r²SCAN+D4 run on inverse spinel CuFe2O4 (space group Imma, #74) finished: ΔEf = -1.44 eV/atom; vs observed: CuFe2O4 (phase not stated): formation enthalpy -231.35 kcal/mol (298 K)
G₀W₀@r²SCAN run on PrScO3 (space group Pnma, #62), structure from r2SCAN relaxation (remark: 4f levels left out) finished: theoretical direct band gap = 6.83 eV; vs observed: band gap 4.74 eV
PBE+D3 run on rock-salt PbTe (space group Fm-3m) finished: ε(0) = 171.0; vs observed: static permittivity 412
BLYP run on TmPO4 (space group I41/amd, #141) finished: K0 = 135 GPa; vs observed: bulk modulus 135 GPa (zircon, high-pressure powder XRD)
vdW-DF2 run on 1T-VSe2 (space group P-3m1) finished: isotropic modulus of rigidity = 14.2 GPa, Young's modulus (isotropic average) = 37.0 GPa, isotropic transverse contraction ratio = 0.303, c11 = 83.5 GPa, c12 = 37.1 GPa, c13 = 13.2 GPa
r²SCANh run on layered perovskite Sr2RuO4 (space group I4/mmm) finished: cell parameter a = 3.874 Å, cell parameter along the c axis = 12.718 Å; vs observed: a = 3.863, c = 12.718 Å (5 K, neutron powder diffraction)
BLYP run on alpha-BeCl2 (space group Ibam, #72) (remark: it relaxed far from the starting structure) finished: ΔEf = -1.58 eV/atom; vs observed: formation enthalpy -494 kJ/mol (SiS2 type)
r²SCANh run on Pb4V2O4(Se2O5)(SeO3)4 (space group Fdd2, #43) finished: theoretical direct band gap = 3.38 eV
MS2 run on MoBr3 (space group Pmmn, #59) (remark: in its own antiferromagnetic order) finished: net magnetization = 0.00 μB per atom
PBEsol, Reuss's bound at 300 K, on the crystal relaxed again in that run on YAlO3 perovskite finished: K0 = 195 GPa; vs observed: bulk modulus 192 GPa
PBE+D3 run on Ba3NiSb2O9 (space group P63mc, #186) finished: local spin moment on Ni = 1.46 μ_B
vdW-DF-cx run on gupeiite (Fe3Si) finished: P-wave velocity = 7.04 km s⁻¹, transverse sound velocity = 3.77 km s⁻¹, Debye temperature = 561 K; vs observed: Debye temperature 501 K (from elastic constants at 0 K)
r²SCAN-L run on rocksalt KBr (space group Fm-3m, #225) finished: ΔEf = -1.91 eV/atom; vs observed: formation enthalpy -94.12 kcal/mol (NaCl type, 298 K)
LAK run on FeGa3 (space group P42/mnm, #136) finished: cell parameter a = 6.267 Å, cell parameter along the c axis = 6.585 Å; vs observed: a = 6.26, c = 6.58 Å (diffraction)
r²SCAN, corrected for spin-orbit coupling run on SrTa2O6 (space group Pnma) finished: theoretical direct band gap = 3.80 eV; vs observed: band gap 4.4 eV (orthorhombic)
RPBE run on beta-alumina (NaAl11O17) finished: mean atomic volume = 11.1 Å3/atom; vs observed: volume 10.53 Å³/atom (diffraction)
vdW-DF3-opt2 run on Fe2As (space group P4/nmm, #129) finished: ΔEf = -0.08 eV/atom
B3LYP run on Os2Si3 (space group Pbcn, #60) finished: theoretical VBM–CBM gap = 1.82 eV; vs observed: band gap 2.3 eV (orthorhombic)
vdW-DF2 run on rutile FeF2 finished: cell parameter a = 4.772 Å, cell parameter along the c axis = 3.413 Å; vs observed: a = 4.694, c = 3.31 Å (rutile)
BLYP run on Cr2N (space group P-31m, #162) finished: mean atomic volume = 10.3 Å3/atom; vs observed: volume 9.97 Å³/atom (diffraction)
optB86b-vdW run on YNiC2 (space group Amm2, #38) finished: mean atomic volume = 12.0 Å3/atom
revTPSS run on Ca2Fe2O5 (space group Pnma) (remark: in its own antiferromagnetic order) finished: net magnetization = 0.00 μB per atom
BLYP run on Gd2CuO4 (space group I4/mmm, #139) finished: ΔEf = -2.73 eV/atom
B3LYP run on PdPb2 (space group I4/mcm) finished: cell parameter a = 7.025 Å, cell parameter along the c axis = 6.144 Å; vs observed: a = 6.849, c = 5.833 Å (CuAl2 type, X-ray diffraction)
revPBE run on PdCrO2 delafossite finished: cell parameter a = 2.960 Å, cell parameter along the c axis = 18.394 Å; vs observed: a = 2.923, c = 18.093 Å (delafossite, 300 K, hexagonal setting, synchrotron X-ray powder diffraction)
rVV10 run on ordered chalcopyrite ZnSnP2 finished: cell parameter a = 5.724 Å, cell parameter along the c axis = 11.486 Å; vs observed: a = 5.65, c = 11.3 Å
r²SCANh run on CdCl2-type CoCl2 finished: local spin moment on Co = 2.66 μ_B; vs observed: ordered moment 3.1 μB (rhombohedral, for Co, neutron diffraction)
HSE06+D3 run on hexagonal P4O10 finished: theoretical VBM–CBM gap = 7.83 eV; vs observed: P4O10 (amorphous): optical gap 8.6 eV (UV absorption edge)
revPBE+D3 run on K2Ca(CO3)2 (space group R-3m) finished: ΔEf = -2.04 eV/atom
r2SCAN run on chalcopyrite ZnGeP2 (remark: of the electrons alone, at long wavelengths) finished: optical index n = 3.23, linear birefringence = 0.0452; vs observed: refractive index 3.14 (at 2300 nm), size of the birefringence 0.039 (single crystal, positive (ne > no))
HISS run on RbY(TeO3)2 (space group Pnma, #62), structure from r2SCAN relaxation finished: theoretical VBM–CBM gap = 4.75 eV
SCAN run on chalcopyrite CuGaS2 (remark: without LO-TO splitting) finished: highest-frequency Γ mode without LO–TO splitting = 362 cm⁻¹; vs observed: highest zone-centre phonon 372 cm⁻¹ (chalcopyrite, Raman spectroscopy)